Computed values

Calculations on RhPb2 (Fm-3m) with r2SCAN (remark: without LO-TO splitting) yield a maximum zone-center phonon frequency (no LO-TO splitting) of 124 cm-1.

With r2SCAN, we obtain for In2MgSeS3 (P1) (+1.2% uniaxial strain along [100]) (remark: without LO-TO splitting) a maximum zone-center phonon frequency (no LO-TO splitting) of 342 cm-1.

Calculations on VLiSe3 (Cm) with r2SCAN (remark: without LO-TO splitting) yield a maximum zone-center phonon frequency (no LO-TO splitting) of 420 cm-1.

With HSE06+D3(BJ), we obtain for La2SeF2Cl2 (R-3m) (+2.4% uniaxial strain along [1-100], other dimensions held) (remark: without LO-TO splitting) a maximum zone-center phonon frequency (no LO-TO splitting) of 315 cm-1.

Calculations on In7Sb2 (P-31m) with HSE12s (remark: without LO-TO splitting) yield a maximum zone-center phonon frequency (no LO-TO splitting) of 98 cm-1.

With PBEsol, we obtain for Nb2S5 (C2/c) (remark: without LO-TO splitting) a maximum zone-center phonon frequency (no LO-TO splitting) of 437 cm-1.

Calculations on Zn4Pt2Ba (I4/mmm) with HSE03 (remark: without LO-TO splitting) yield a maximum zone-center phonon frequency (no LO-TO splitting) of 206 cm-1.

With PET-OMat-S+D3(BJ) (machine-learned potential), we obtain for SnIn2ZnN4 (I-4) (+2.25% shear strain between [100] and [001]) (remark: without LO-TO splitting) a maximum zone-center phonon frequency (no LO-TO splitting) of 601 cm-1.

Calculations on Ga6P3AsSb2 (P3m1) with PBEsol (remark: without LO-TO splitting) yield a maximum zone-center phonon frequency (no LO-TO splitting) of 358 cm-1.

With PBEsol, we obtain for chalcopyrite MgSiAs2 (+3% biaxial strain in the (001) plane) (remark: without LO-TO splitting) a maximum zone-center phonon frequency (no LO-TO splitting) of 388 cm-1.

Calculations on Co2IrSi3 (P4/mmm) with LDA (remark: without LO-TO splitting) yield a maximum zone-center phonon frequency (no LO-TO splitting) of 437 cm-1.

Calculations on SiO2 (I41/amd) (on the lattice of GeO2) with PBEsol (remark: without LO-TO splitting) yield a maximum zone-center phonon frequency (no LO-TO splitting) of 734 cm-1. Experiment gives unstrained SiO2 (P42/mnm) a highest zone-centre phonon of 966.2 cm⁻¹ (Raman).

With r2SCAN, we obtain for LiLuNiSn (F-43m) (remark: without LO-TO splitting) a maximum zone-center phonon frequency (no LO-TO splitting) of 383 cm-1.

Calculations on GeSi3 (P2/m) with PBEsol (remark: without LO-TO splitting) yield a maximum zone-center phonon frequency (no LO-TO splitting) of 495 cm-1. Measurements on Si0.75Ge0.25 (diamond-type random alloy, Fd-3m) find a highest zone-centre phonon of 502 cm⁻¹ (film, 300 K, Raman scattering).

With HSEsol, we obtain for TaMoVCrC2 (P4mm) (remark: without LO-TO splitting) a maximum zone-center phonon frequency (no LO-TO splitting) of 742 cm-1.

With PBEsol, we obtain for ZnCdMgO3 (P-3m1) (-3% uniaxial strain along [0001]) (remark: without LO-TO splitting) a maximum zone-center phonon frequency (no LO-TO splitting) of 589 cm-1.

With MACE-MPA-0+D3(BJ) (machine-learned potential), we obtain for GeF4 (I-43m) (remark: without LO-TO splitting) a maximum zone-center phonon frequency (no LO-TO splitting) of 688 cm-1.

Calculations on AlHCl (I4/mmm) (on the lattice of InHCl) with r2SCAN (remark: without LO-TO splitting) yield a maximum zone-center phonon frequency (no LO-TO splitting) of 4403 cm-1.

Calculations on Zn2LiNaCs2Se4 (C222) with PBEsol (remark: without LO-TO splitting) yield a maximum zone-center phonon frequency (no LO-TO splitting) of 387 cm-1.

Calculations on Al2Os2LuB (P4/mmm) with rev-vdW-DF2+U (remark: without LO-TO splitting) yield a maximum zone-center phonon frequency (no LO-TO splitting) of 660 cm-1.

Calculations on K6Hg3O (C2/m) with r2SCAN (remark: without LO-TO splitting) yield a maximum zone-center phonon frequency (no LO-TO splitting) of 285 cm-1.

With PBEsol, we obtain for KRhTe2 (R-3m) (remark: without LO-TO splitting) a maximum zone-center phonon frequency (no LO-TO splitting) of 201 cm-1.

Calculations on Ca3Al2Te6 (R3) with PBEsol (remark: without LO-TO splitting) yield a maximum zone-center phonon frequency (no LO-TO splitting) of 325 cm-1.

With PET-MAD-S 1.6 (machine-learned potential), we obtain for NbLaBa2O6 (C2/m) (+2% uniaxial strain along [100], other dimensions held) (remark: without LO-TO splitting) a maximum zone-center phonon frequency (no LO-TO splitting) of 731 cm-1.

Calculations on LaCl2I (R-3m) with PET-OMAD-S+D3(BJ) (machine-learned potential) (remark: without LO-TO splitting) yield a maximum zone-center phonon frequency (no LO-TO splitting) of 235 cm-1.

With PBEsol, we obtain for InScN2 (P4/nmm) (remark: without LO-TO splitting) a maximum zone-center phonon frequency (no LO-TO splitting) of 587 cm-1.

With HSE06, we obtain for hexagonal diamond Si (P63/mmc) (-2% biaxial strain in the (11-20) plane) (remark: without LO-TO splitting) a maximum zone-center phonon frequency (no LO-TO splitting) of 542 cm-1. When unstrained Si (4-layer polytype, P63/mmc) is measured, the highest zone-centre phonon is 516 cm⁻¹ (powder, Raman at room temperature).

Calculations on Cr5Ta3 (P4/mmm) with HSE06 (remark: without LO-TO splitting) yield a maximum zone-center phonon frequency (no LO-TO splitting) of 377 cm-1.

With BEEF-vdW, we obtain for CdMgK2As2 (P-4m2) (remark: without LO-TO splitting) a maximum zone-center phonon frequency (no LO-TO splitting) of 249 cm-1.

With MACE-MPA-0 (machine-learned potential), we obtain for CoPt4Ni (P4/mmm) (+2.25% uniaxial strain along [100]) (remark: without LO-TO splitting) a maximum zone-center phonon frequency (no LO-TO splitting) of 226 cm-1.

Calculations on Al2ZnNi3 (P4/mmm) with HSE06 (remark: without LO-TO splitting) yield a maximum zone-center phonon frequency (no LO-TO splitting) of 340 cm-1.

Calculations on CuNb (P4/mmm) with PBEsol (remark: without LO-TO splitting) yield a maximum zone-center phonon frequency (no LO-TO splitting) of 239 cm-1.